Simulation summary

## Bi1 Sb5 Te9 (#8), freestanding sheet, 2-layer stack
r²SCAN+rVV10 results
calculated band gap: 0.63 eV

## Mo2 S3 Se1 (#8), freestanding sheet, 1L
HSE06@PBE results
calculated band gap: 2.11 eV
observed: Mo2 S3 Se1 (alloy, P63/mmc): optical gap = 1.79 eV (1 layer, photoluminescence)

## Al2 As2 In1 P1 (#44)
PBE+D3(BJ) results
calculated band gap: 1.10 eV

## Al1 O4 Ta1 (#36)
PBE0 results
calculated band gap: 5.68 eV

## Ga1 In1 Se2 (#160), freestanding sheet, 1L
PBE0@PBE results
calculated band gap: 3.01 eV

## Br1 F1 Pb1(100) surface (#129), 10.4-Å-thick slab
rev-vdW-DF2 results
calculated band gap: 2.82 eV

## WMoSSe3 (Cm), sheet, 2 layers
HSE results
calculated band gap: 1.65 eV

## HfZrO4 (P21/m), (010) surface, 7.1 Å film
HSE06@PBE results
calculated band gap: 5.39 eV

## Cl6 Lu1 Y1 (#5), freestanding sheet, 4-layer stack
HSE06@PBE results
calculated band gap: 6.32 eV

## 4H-SnS2 (P63mc)
HSE06@PBE results
calculated band gap: 1.87 eV
observed: band gap = 2.22 eV (4-layer polytype, optical absorption)

## Ag1 I4 In1 (#10), freestanding sheet, 1L
PBE+D3 results
calculated band gap: 0.70 eV

## As1 Be1 Li1(100) surface (#129), 7.5-Å-thick slab
HSE06@PBE results
calculated band gap: 1.96 eV

## CdI2-type MgI2, freestanding sheet, 4-layer stack
DFT-LDA results
calculated band gap: 3.66 eV

## Al1 As5 Ga1 In3(11-20) surface (#160), 4.2-Å-thick slab
TPSS results
calculated band gap: 1.70 eV

## Al2 Bi1 La1 O6 (#146)
PBE+D3 results
calculated band gap: 3.01 eV

## Hf6CoNi3Si6 (Cm)
r²SCAN+rVV10 results
calculated band gap: 0.00 eV